Simulation summary

Crystal & Space group & Method & Volume [Å³/atom] & experiment \\
\hline
SrHBr & P4/nmm & PBEsol+D3 & 20.3 & volume 21.99 Å³/atom (diffraction) \\
LuAsO4 & I41/amd & GGA-PBEsol & 12.5 & volume 12.53 Å³/atom (diffraction) \\
CaH$_{2}$O$_{2}$ & P$\bar{3}$m1 & PBE+D3(BJ) & 10.6 & volume 10.96 Å³/atom (diffraction) \\
PbBrI & P3m1 & rev-vdW-DF2 & 38.9 & - \\
InGa$_{2}$AlSb$_{4}$ & R3m & PET-OMat-S (machine-learned potential) & 31.7 & - \\
face-centered cubic gold & - & GGA-PBE & 18.2 & volume 16.96 Å³/atom (diffraction) \\
Pd$_{4}$AgCuIn$_{2}$ & Pm & SevenNet-0 (machine-learned potential) & 16.5 & - \\
ordered Ga$_{0.5}$Al$_{0.5}$Te & P3m1 & PBE+D3(BJ) & 30.1 & - \\
Mg3Zn2O5 & C2/m & r²SCAN & 9.5 & - \\
Li$_{3}$Cd & Fm$\bar{3}$m & GGA-PBEsol & 17.8 & - \\
Fe$_{3}$Ni$_{5}$B$_{4}$ & Pm & SevenNet-l3i5 (machine-learned potential) & 8.9 & - \\
ordered Sc$_{0.25}$Al$_{0.75}$N & Cm & GGA-PBE & 11.6 & - \\